Within r²SCAN, cubic YSn3 (-2.4% uniaxial strain along [111]) is found to have a lowest optical phonon at the zone centre (negative if imaginary) of 63.36 cm⁻¹.
Within GGA-PBE, AlN in Fm-3m (-1.6% biaxial strain in the (111) plane) is found to have a calculated smallest direct gap of 6.119 eV. Measurements on AlN (F-43m) find a smallest direct gap of 5.93 eV (film, spectroscopic ellipsometry).
In3TeSeS in Cm (at 3 GPa) was studied in HSE06@PBE, where its calculated band gap equals 0.90 eV.
Within PET-OMAD-S (machine-learned potential), BaHf2W2S6 in P4/mmm is found to have a lowest optical phonon at the zone centre (negative if imaginary) of -75.60 cm⁻¹.